| crystal | symmetry | case | method | remark | result | lab value |
|---|---|---|---|---|---|---|
| RbAg3Te2 | P-3m1 | - | DFT-PBEsol | - | static k value 8.1 | - |
| Pt8IrCo3 | C2/m, #12 | - | MACE-MPA-0 (machine-learned potential) | - | K_0 259 GPa | - |
| A15 AuV3 | - | +1.6% biaxial strain in the (110) plane | DFT-PBEsol | - | average volume per atom 14.1 Å3/atom | unstrained AuV3 (Pm-3m): volume 15.57 Å³/atom (diffraction) |
| SrPdBr6 | R-3 | - | DFT (r2SCAN) | - | CBM effective mass 1.87 m_0 | - |
| Sb6S3Se2Te4 | Cm | at 4.5 GPa | rVV10 | without LO-TO splitting | highest optical phonon frequency at Γ 242 cm-1 | - |
| Si3C | P-3m1, #164 | +3% uniaxial strain along [11-20], other dimensions held | DFT (r2SCAN) | - | theoretical E_g 0.00 eV | - |
| Cd3MgS2Te2 | P3m1, #156 | - | DFT-PBEsol | - | average volume per atom 28.8 Å3/atom | - |
| AuBaSeF | P4/nmm, #129 | - | hybrid DFT (HSE06) | - | formation energy -2.07 eV/atom | - |
| Mo4W5 | I4/mmm, #139 | -1% biaxial strain in the (100) plane | DFT (r2SCAN) | - | length of lattice vector c 3.130 angstrom; volumetric mass density 15.43 g/cc; average nearest-neighbor distance 2.724 angstrom; minimum first-shell coordination distance d_min of Mo 2.723 angstrom; distance from molybdenum to the furthest atom in its first coordination sphere 2.727 angstrom; strain along the (100) plane normal 0.695 % | - |
| 6H-cadmium(II) iodide | P3m1, #156 | - | r2SCAN+rVV10 | - | frequency of the lowest Γ-point optical mode (negative values denote imaginary frequencies) 14.05 cm-1 | - |
| NbZr3C4 | Pmmm | - | MACE-MPA-0 (machine-learned potential) | - | isotropic shear modulus μ (Hill approximation) 187.7 GPa; E_VRH 463.2 GPa; ν_H 0.234; isotropic aggregate V_P 8.937 km s⁻¹; aggregate shear-wave velocity V_S 5.265 km s⁻¹; θ_D^el 744.3 K | - |
| NiLa | P2_1/m, #11 | - | hybrid DFT (HSE06) | - | average volume per atom 22.9 Å3/atom | - |
| ordered In0.75Al0.25P | I-42m, #121 | -2.4% biaxial strain in the (100) plane, other dimensions held | DFT (r2SCAN) | without LO-TO splitting | highest optical phonon frequency at Γ 446 cm-1 | - |
| Au2TiMgSi2 | P-6m2, #187 | - | DFT (LDA) | - | DOS near E_F (about ±0.2 eV) 0.469 states/eV per atom; maximum local spin moment 0.000 Bohr magnetons | - |
| CdInSb | P6_3mc, #186 | - | hybrid DFT (HSE06) | - | frequency of the lowest Γ-point optical mode (negative values denote imaginary frequencies) 27.43 cm-1 | - |
| D022 Ni3V | - | - | DFT-PBEsol | - | frequency of the lowest Γ-point optical mode (negative values denote imaginary frequencies) 214.3 cm-1 | - |